{"compound": "PbHfO3", "space_group": "I4/m", "measured": "PbHfO3 (perovskite, Pbam): band gap = 3.4 eV (optical measurement)", "method": "r²SCAN+rVV10", "computed band gap E_g [eV]": 2.70}
{"compound": "SnSc2Te4", "system": "two-dimensional crystal", "method": "r2SCAN", "ionization potential [eV]": 5.33}
{"compound": "PbSi4Ge5", "space_group": "R3m", "method": "PBE", "density of states within about 0.2 eV of the Fermi energy [states/eV per atom]": 0.125}
{"compound": "Au2In", "space_group": "P63/mmc", "method": "MS2", "remark": "doubtful: it includes the strain energy of another functional's geometry", "formation enthalpy [eV atom⁻¹]": -0.14}
{"compound": "MgSiO3", "space_group": "C2/m", "measured": "MgSiO3 (Pbca): volume = 10.42 Å³/atom (diffraction)", "method": "rigid-ion Morse (force field)", "atomic volume [Å³ per atom]": 9.5}
{"compound": "SbPbPO6", "space_group": "P312", "method": "PBE", "remark": "without LO-TO splitting", "highest optical phonon frequency at Γ [cm^-1]": 708}
{"compound": "CrF2", "space_group": "P21/c", "system": "(100)-plane biaxial strain: -1.2%", "method": "r²SCAN0", "computed band gap E_g [eV]": 4.95}
{"compound": "AlB6N7", "space_group": "Fmm2", "method": "r²SCAN+D3(BJ)", "lattice parameter a [Å]": 6.466, "b [Å]": 18.25, "cell parameter along the c axis [Å]": 4.447, "D_calc [g cm⁻³]": 2.403, "nearest-neighbor distance averaged over all atoms [Å]": 1.461, "min. Al–1NN distance [Å]": 1.734}
{"compound": "Li2Sn2O5", "space_group": "Ccc2", "system": "+1% [010] uniaxial strain", "method": "HSE06@PBE", "computed direct band gap [eV]": 3.557}
{"compound": "BaAl2HfO6", "space_group": "P4/mmm", "method": "PET-OMat-S (machine-learned potential)", "atomic volume [Å³ per atom]": 10.7}
{"compound": "PI3", "space_group": "P63", "method": "rev-vdW-DF2", "C33 [GPa]": 14.12, "C44 [GPa]": 6.35, "polycrystalline Poisson's ratio ν (Hill average)": 0.208}
{"compound": "ZrTiO4", "space_group": "I-4m2", "measured": "ZrTiO4 (zirconium titanate, Zr/Ti disordered, Pbcn): highest zone-centre phonon = 790 cm⁻¹ (powder, Raman spectroscopy)", "method": "rigid-ion Morse (force field)", "remark": "without LO-TO splitting", "highest optical phonon frequency at Γ [cm^-1]": 939}